Compound & Symmetry & System & Method & Remark & Result & lab value \\
\hline
GaAl$_{6}$BN$_{8}$ & No. 115 & under biaxial strain of +1% in the (001) plane & PET-OMat-S (machine-learned potential) & - & E$_{strain}$ 1.955 meV per atom; average in-plane stress (tensile positive) 3.052 GPa & - \\
half-Heusler NbIrGe & - & - & r²SCAN50 & - & calculated minimum direct band gap 4.492 eV & - \\
iron tetraboride & No. 58 & - & r²SCAN & - & volume per atom 7 Å^3/atom & volume = 7.28 Å³/atom (diffraction) \\
TiMo$_{6}$ & No. 166 & - & r²SCAN & - & volume per atom 16 Å^3/atom & - \\
tetragonal Rb2MgSiTe4 & I-42m & - & HSE & - & heat of formation -0.8 eV per atom & - \\
Sr2AgAuO4 & C2/m & +0.5% biaxial strain in the (100) plane & GGA-PBEsol & - & calculated minimum direct band gap 0.918 eV & - \\
CeSnO$_{4}$ & No. 123 & under biaxial strain of -3% in the (001) plane & GGA-PBEsol & - & softest optical mode frequency at q = 0 (negative if unstable) -277.0 cm-1 & - \\
K$_{2}$Tl$_{3}$InBr$_{6}$ & No. 5 & under biaxial strain of +1.5% in the (001) plane, other dimensions fixed & B3PW91 & - & calculated VBM–CBM gap 3.8 eV & - \\
HfTiCu & No. 107 & +3% strain along the [100] axis, no transverse cell relaxation & GGA-PBEsol & - & density of states N(E) averaged over approximately E$_{F}$ ± 0.2 eV 0.619 states/eV per atom; mean Fermi velocity ⟨v$_{F}$⟩ 3.226 10⁵ m/s; E$_{strain}$ 9.008 meV per atom; tension-positive uniaxial stress 5.735 GPa & - \\
Cd$_{2}$Zn$_{3}$SSe$_{4}$ & No. 160 & - & PET-OMat-S (machine-learned potential) & - & softest optical mode frequency at q = 0 (negative if unstable) 29.20 cm-1; κ$_{l}$,avg (300 K) 6.050 W m⁻¹ K⁻¹; lattice thermal conductivity κ$_{⊥}$ (normal to c) at 300 K 6.715 W m⁻¹ K⁻¹; mean phonon thermal conductivity κ$_{ph}$ at 300 K, excluding phonon-isotope scattering 6.240 W m⁻¹ K⁻¹ & - \\
LaCuO$_{2}$ & No. 194 & under biaxial strain of +1% in the (0001) plane & TM & - & E$_{strain}$ 1.577 meV per atom; average in-plane stress (tensile positive) 1.712 GPa & - \\
CaAg$_{2}$Ga$_{4}$ & No. 139 & - & r²SCAN & - & volumetric mass density 6.653 g/cc; mean distance to the closest neighbouring atom 2.748 Å; lattice parameter a 7.067 Å; lattice parameter c 5.344 Å; ⟨d$_{NN}$⟩ (Ag site, 10-fold coordination) 2.850 Å & - \\
NbW$_{3}$ & No. 71 & at 8 GPa & PET-OMAD-S (machine-learned potential) & - & softest optical mode frequency at q = 0 (negative if unstable) 146.7 cm-1 & - \\
SrAg$_{4}$ & No. 139 & - & SevenNet-l3i5 (machine-learned potential) & without LO-TO splitting & maximum zone-center phonon frequency (no LO-TO splitting) 170 cm-1 & - \\
LaPbSbO6 & P312 & - & PET-MAD-S 1.6 (machine-learned potential) & - & volume per atom 15 Å^3/atom & - \\
YVB$_{4}$ & No. 191 & - & DFT-LDA & - & incompressibility 236 GPa & - \\
HfSnSe$_{2}$Te$_{2}$ & No. 12 & under biaxial strain of +2% in the (100) plane & rVV10 & without LO-TO splitting & maximum zone-center phonon frequency (no LO-TO splitting) 173 cm-1 & - \\
Hf3STe4Se & P1 & - & HSE06+D3(BJ) & - & calculated VBM–CBM gap 0.4 eV & - \\
Sc2O2Se & P-3m1 & - & r²SCAN & - & reciprocal of the direction-averaged inverse hole effective mass 0.498 m₀; G$_{VRH}$ 76.64 GPa; modulus of elasticity (Hill average) 193.8 GPa; C11 225.9 GPa; C12 91.65 GPa & - \\
Au$_{2}$NiAg$_{3}$In$_{2}$ & No. 21 & - & GGA-PBEsol & - & heat of formation -0.1 eV per atom & - \\
SrH$_{4}$O$_{2}$Br$_{2}$ & No. 12 & - & HSE & - & electron effective mass m* 0.45 m₀ & - \\
ScNbGe & No. 129 & - & rev-vdW-DF2 & - & heat of formation -0.6 eV per atom & - \\
LiZrPtIn & No. 216 & under biaxial strain of +2% in the (001) plane, other dimensions fixed & r²SCAN & - & calculated VBM–CBM gap 1.1 eV & - \\
La$_{2}$PtCuGe$_{2}$ & No. 187 & - & HSE & - & volume per atom 23 Å^3/atom & - \\
CsK$_{2}$ScP$_{2}$O$_{8}$ & No. 164 & -2.4% [11$\bar{2}$0] uniaxial strain & r²SCAN & - & lattice parameter a 5.491 Å; lattice parameter c 7.971 Å; volumetric mass density 3.610 g/cc; mean distance to the closest neighbouring atom 1.860 Å; d$_{min}$(Sc–first shell) 2.078 Å; distance from scandium to the furthest atom in its first coordination sphere 2.106 Å & unstrained CsK2ScP2O8 (glaserite type, P-3m1): a = 5.484, c = 7.916 Å \\
NiCuSb2 & P-3m1 & - & CHGNet 0.3.0 (machine-learned potential) & without LO-TO splitting & maximum zone-center phonon frequency (no LO-TO splitting) 171 cm-1 & - \\
In2Se2BrI & Cm & on the lattice of In2Te2BrI & HSE06+D3 & - & calculated VBM–CBM gap 2.4 eV & - \\
PtGaSi & No. 129 & - & HSE & - & calculated VBM–CBM gap 0.0 eV & - \\
In$_{3}$Al$_{2}$NAs$_{4}$ & No. 160 & - & HSE & - & volume per atom 23 Å^3/atom & - \\
L21 ScNi$_{2}$In & - & - & GGA-PBEsol & - & intrinsic resistivity at 300 K 14 μΩ cm & - \\
LaTlS2 & R3m & - & HSE & - & volume per atom 30 Å^3/atom & - \\
RuTeSe & No. 31 & - & GW (G0W0@HSE06) & - & calculated VBM–CBM gap 1.3 eV & - \\